Simulation summary

compound	symmetry	case	observed	functional	remark	result
ZrSiCSn	P3m1	-	-	PET-MAD-S 1.6 (machine-learned potential)	-	frequency of the lowest Γ-point optical mode (negative values denote imaginary frequencies) -55.35 cm-1
WNb3S7Se	P3m1	at 6 GPa	-	rev-vdW-DF2	doubtful	density of states within about 0.4 eV of the Fermi energy 0.531 states/eV per atom
GaBP2	R3m	-	-	DFT (PBE)	-	mh* (harmonic average over directions) 0.275 m_e; polycrystalline shear modulus in the Voigt-Reuss-Hill approximation 75.89 GPa; modulus of elasticity (Hill average) 183.0 GPa; second-order elastic constant C11 200.4 GPa; second-order elastic constant C12 46.87 GPa
Ba2TiTaO6	P4/mmm	+2% biaxial strain in the (001) plane	-	RPBE	-	density of states within about 0.2 eV of the Fermi energy 0.249 states/eV per atom
Zr2TiSiO8	Cmmm	-1% uniaxial strain along [100]	-	DFT (PBE)	-	longest Si–X distance (X = first-shell neighbor) 1.862 Å; mean ε_trans 0.216 %
Pb2ZrSnO6	P4mm	-	-	MACE-MPA-0 (machine-learned potential)	-	frequency of the lowest Γ-point optical mode (negative values denote imaginary frequencies) -65.43 cm-1
La2TaNbO8	P2	+1% uniaxial strain along [001]	-	r2SCAN meta-GGA	-	mh* (harmonic average over directions) 1.994 m_e; E_strain 0.676 meV/atom; uniaxial tensile stress (negative in compression) 1.801 GPa
MgAl2ZrO6	R32	-	-	r2SCAN meta-GGA	-	ΔHf -3.2 eV/atom
InGaAsSb	R3m	-	-	revPBE	-	density of states within about 0.2 eV of the Fermi energy 0.103 states/eV per atom
niobium diselenide	-	2D slab	-	optB88-vdW	-	frequency of the lowest Γ-point optical mode (negative values denote imaginary frequencies) 121.0 cm-1
Nb2AlC MAX phase	-	-2% biaxial strain in the (11-20) plane	-	DFT (PBEsol)	-	strain perpendicular to the (11-20) plane 1.480 %
B2 ScRu	-	+1.5% uniaxial strain along [110]	unstrained ScRu (Pm-3m): volume = 16.43 Å³/atom (diffraction)	DFT (PBEsol)	-	cell volume per atom 16 Å^3/atom
lutetium nickel borocarbide	I4/mmm	-	-	DFT (PBE)	-	density of states within about 0.2 eV of the Fermi energy 0.489 states/eV per atom
InGa2N3	P3m1	-	-	PET-MAD-S 1.6 (machine-learned potential)	-	second-order elastic constant C44 67.41 GPa; Poisson's ratio from the Hill-averaged bulk and shear moduli 0.290; empirically predicted hardness HV 12.33 GPa; longitudinal sound velocity vl (polycrystalline) 6.548 km/s; transverse elastic wave velocity in the polycrystal 3.563 km/s; Debye temperature from elastic wave velocities 506.6 K
AlF3	Pm-3m	-2% biaxial strain in the (001) plane	-	DFT (PBEsol)	doubtful	mh* (harmonic average over directions) 2.521 m_e
Al2SeS	P-6m2	+3% biaxial strain in the (0001) plane	-	PBE+D3(BJ)	-	strain perpendicular to the (0001) plane -1.666 %